First-principles data

Q: What does HSE06 give for the (10-10) surface of α-UO3 (P-3m1) (16.3 Å film)?
A: The calculated band gap is 3.0 eV.
As measured, UO3 (P-3m1) has a band gap of 2.26 eV (film, UV-vis spectroscopy).

Task: estimate the N12 result for the (10$\bar{1}$0) surface plane of Ga$_2$Rh$_2$Ge (P$\bar{3}$m1, trigonal) (thickness t = 10.7 Å).
Answer: DOS near E$_F$ (about ±0.2 eV) 0.553 states/eV per atom

Task: estimate the HSE06 result for the (11$\bar{2}$0) surface plane of SnHgS (P3m1, trigonal) (thickness t = 3.9 Å).
Answer: calculated band gap 1.9 eV

Q: What does LDA+SOC give for the (101) surface plane of In$_2$FeS$_4$ (I$\bar{4}$2m, tetragonal) (thickness t = 4.9 Å)?
A: The electron work function is 5.3 eV.

Task: estimate the HLE16 result for Fr5CuO2Po (P4/mmm).
Answer: calculated largest energy gap near the Fermi level 1.395 eV and calculated ε(lowest unoccupied) − ε(highest occupied) 1.395 eV

Q: What does PBEsol give for the (100) surface plane of CoTi$_2$ (I4/mcm, tetragonal) (thickness t = 5.8 Å)?
A: The surface energy σ is 2.4 J m⁻².

Q: What does HISS give for a neutral S vacancy in Cu2HgSiS2Se2 (C2) (32-atom cell)?
A: The calculated largest energy gap near the Fermi level is 1.416 eV and the calculated ε(lowest unoccupied) − ε(highest occupied) is 1.416 eV.

Task: estimate the PBEsol+DMFT result for Al$_2$MnMo$_3$C$_2$ (Cm, monoclinic).
Answer: calculated band gap 0.0 eV